Calculated properties

Na2HgS2 (space group I4/mmm) by HSE06 hybrid DFT → calculated Eg (direct) 2.70 eV
Tl2Ag2TeS (space group Pm) by r2SCAN+rVV10 → total magnetic moment per atom 0.00 Bohr magnetons per atom
Zr3Mo2Ge3B (space group P63/mcm) by r2SCAN meta-GGA → average volume per atom 16.1 A^3/atom
Mn2Al3Si2 (space group I4/mmm) by r2SCAN meta-GGA → formation energy -0.17 eV/atom
Mn2SeS (space group P-6m2), transition: Néel by r2SCAN linear response, mean field → mean-field Néel temperature T_N from linear-response theory 711 K
Sr2BiFeO6 (space group I4/m) by r2SCAN+U → D_calc 6.73 g/cm3, E_hull (compound itself excluded from the hull) 6 meV/atom
Ca2CdS3 (space group P-3m1) by r2SCAN+rVV10 → D_calc 3.66 g/cm3, E_hull (compound itself excluded from the hull) 28 meV/atom, cohesive energy 4.39 eV/atom
Li5Fe3Si2O10 (space group C2) by r2SCAN+U → formation energy -2.27 eV/atom
Rb3U3Se2S4 (space group C2/m) by DFT (PBE) → average volume per atom 29.1 A^3/atom
Li2Ni2TeO6 (space group Cm) by HSE06 hybrid DFT → maximum local magnetic moment 1.69 μB, magnetisation μ0M 0.00 T, lowest energy among non-FM spin configurations, referenced to FM -3 meV per magnetic atom
KTlAl2O4 (space group R3) by r2SCAN meta-GGA → D_calc 5.11 g/cm3, E_hull (compound itself excluded from the hull) 3 meV/atom, cohesive energy 5.25 eV/atom
Cs2Ba2V3F12 (space group P-3m1) by r2SCAN+U → D_calc 5.09 g/cm3, E_hull (compound itself excluded from the hull) 52 meV/atom
NbCoSn half-Heusler by r2SCAN meta-GGA → D_calc 8.62 g/cm3, E_hull (compound itself excluded from the hull) -157 meV/atom, cohesive energy 5.11 eV/atom [lab value: density = 8.54 g/cm³ (MgAgAs type, X-ray density)]
HoIr2B2 (space group Fddd) by DFT (PBE) (remark: 4f levels left out) → calculated band-gap energy 0.00 eV
ZrTaSi (space group Pnma) by DFT (PBE) → average volume per atom 18.1 A^3/atom
Y2Mn2O5 (space group C2/m), double counting: following, kelvin: 600 by PBEsol+DMFT at 600 K → proportion of states on the magnetic ions at the poorer edge of the DMFT band gap, defined as 0 if the gap is absent or set by a broad band 11 %, site-averaged persistent magnetic moment μ_Mn in DMFT 4.8 μB
Ga6Al2S9 (space group P3m1) by r2SCAN+rVV10 → first-step mass loss due to S release 25.3 %
EuCdO2 (space group R-3m) by r2SCAN meta-GGA (remark: the magnetic order is undecided) → total magnetic moment per atom 1.72 Bohr magnetons per atom
Lu3Pd3Ge2Si (space group P-62m) by DFT (PBE) → average volume per atom 18.4 A^3/atom
PbCu2SiS4 (space group Ama2) by r2SCAN meta-GGA → total magnetic moment per atom 0.00 Bohr magnetons per atom
TlS (space group Pnma) by r2SCAN meta-GGA → average volume per atom 29.9 A^3/atom [lab value: TlS (I4/mcm): volume = 25.76 Å³/atom (diffraction)]
SrSiF6 (space group R-3m) by G₀W₀@r2SCAN → offset of the lowest direct bandgap above the fundamental bandgap in one-shot GW before excitonic corrections 0.00 eV
FeAlF6 (space group Imma) by r2SCAN+U → D_calc 2.62 g/cm3
K4LiAlO4 (space group I222) by r2SCAN meta-GGA → average volume per atom 15.7 A^3/atom